| crystal | space group | system | theory | remark | volume [Å³ per atom] | experiment |
|---|---|---|---|---|---|---|
| zinc blende mercury selenide | F-43m, #216 | +4.5% biaxial strain in the (001) plane | MACE-MPA-0 (machine-learned potential) | - | 31.5 | unstrained HgSe (F-43m): volume = 28.15 Å³/atom (diffraction) |
| PbAl2TiO6 | P4/mmm, #123 | - | SevenNet-l3i5 (machine-learned potential) | - | 10.1 | - |
| BiSbTe3 | R3m | at 8 GPa | PET-MAD-S 1.6 (machine-learned potential) | doubtful: it relaxed to a cell whose proportions differ from the given one's by over 8% | 28.6 | - |
| Cd4ZnHgSe2Te4 | P3m1, #156 | - | PET-OMAD-S (machine-learned potential) | - | 31.2 | - |